RbAgCdTe2 (space group I-4m2, no. 119) was studied in DFT-HSE06, where its calculated least direct gap equals 1.73 eV.

Within DFT-PBE, elpasolite K2NaScF6 (space group Fm-3m) is found to have a calculated least direct gap of 6.76 eV.

Within DFT-r2SCAN, MgCN2 (space group Pnnm, no. 58) is found to have a calculated least direct gap of 5.61 eV.

Within r2SCAN+rVV10, monoclinic CsSnCl3 is found to have a calculated least direct gap of 3.17 eV. Measurements on CsSnCl3 (P21/c) find an optical gap of 3.33 eV (at room temperature, by UV-visible absorption spectroscopy, on a powder).

Within DFT-HSE06, PbTiO3 (space group R-3) is found to have a calculated least direct gap of 3.58 eV.

ScUO4 (space group C2/c) was studied in DFT-HSE06, where its calculated least direct gap equals 2.81 eV.

Within r2SCANh, BaHgO2 (space group C2/m) is found to have a calculated least direct gap of 4.18 eV, a density of 7.20 g/cm³ and an energy above competing phases of 43 meV/atom.

Within DFT-HSE06, RbAlF4 (space group P4/mmm, no. 123) is found to have a calculated least direct gap of 9.83 eV.

Within DFT-HSE06, Cu2MnTe2 (space group R-3m, no. 166) is found to have a calculated least direct gap of 1.60 eV.

Cs3BaBr5 (space group C2/c, no. 15) was studied in DFT-HSE06, where its calculated least direct gap equals 5.45 eV.

Within DFT-HSE06, Rb3ScV2O8 (space group P-3m1, no. 164) is found to have a calculated least direct gap of 4.83 eV.

Ba2CdAs2 (space group Cmc21, no. 36) was studied in DFT-r2SCAN, where its calculated least direct gap equals 0.78 eV.

Within DFT-PBE, Ca6Pb2Sn (space group P-3m1) is found to have a calculated least direct gap of 0.64 eV.

Within DFT-r2SCAN, Ca3GeO (space group Pnma) is found to have a calculated least direct gap of 0.43 eV. In experiments on Ca3GeO (Imma), the optical gap is 0.8 eV (from a Tauc plot for a direct gap, at room temperature, by diffuse reflectance, on a pressed powder).

Within DFT-r2SCAN, 1T-Sc2CCl2 is found to have a calculated least direct gap of 1.46 eV.

NiMn2O6 (space group P-31m, no. 162) was studied in r2SCAN+U, where its calculated least direct gap equals 1.81 eV.

Within DFT-r2SCAN, V3Al (space group I4/m, no. 87) is found to have a calculated least direct gap of 0.24 eV.

Within DFT-r2SCAN, Cu2MgSnSe4 (space group I-42m, no. 121) is found to have a calculated least direct gap of 0.22 eV.

Within DFT-HSE06, T-La2CuO4 (space group I4/mmm, no. 139) is found to have a calculated least direct gap of 3.16 eV, a density of 7.16 g/cm³ and an energy above competing phases of 42 meV/atom. When La2CuO4 (Cmce) is measured, the density is 7.03 g/cm³ (single crystal, annealed in N2).

Within DFT-r2SCAN, ThHfON2 (space group Pnma, no. 62) is found to have a calculated least direct gap of 2.29 eV.

LaZn3P3 (space group P63/mmc, no. 194) was studied in DFT-r2SCAN, where its calculated least direct gap equals 1.35 eV.

Within DFT-HSE06, LiIrTe2 (space group R-3m, no. 166) is found to have a calculated least direct gap of 1.61 eV.

Within DFT-HSE06, NaAgLu2Te4 (space group R3m, no. 160) is found to have a calculated least direct gap of 2.25 eV and a density of 6.60 g/cm³.

KHS (space group P21/m) was studied in DFT-HSE06, where its calculated least direct gap equals 4.44 eV.

Within DFT-HSE06, CuAlSiSe4 (space group I-4) is found to have a calculated least direct gap of 3.02 eV, a density of 4.50 g/cm³ and an energy above competing phases of 25 meV/atom. Measurements on CuAlSiSe4 (tetragonal) find a density of 4.23 g/cm³.

perovskite MnVO3 was studied in r2SCAN+U, where its calculated least direct gap equals 0.42 eV.

Within DFT-HSE06, KLi2P (space group Pmmn, no. 59) is found to have a calculated least direct gap of 1.68 eV, a density of 1.61 g/cm³ and an energy above competing phases of -14 meV/atom.

Within DFT-HSE06, Bi2Se2S (space group R-3m) is found to have a calculated least direct gap of 0.81 eV.

Within DFT-HSE06, Cs2ZnPb (space group Cmcm, no. 63) is found to have a calculated least direct gap of 0.82 eV.

Within r2SCAN+U, NaFe5O8 (space group P4332, no. 212) is found to have a calculated least direct gap of 2.49 eV.

Within DFT-r2SCAN, TlPO4 (space group I-4, no. 82) is found to have a calculated least direct gap of 3.27 eV.

ZrTaN3 (space group R3c, no. 161) was studied in DFT-HSE06, where its calculated least direct gap equals 2.64 eV.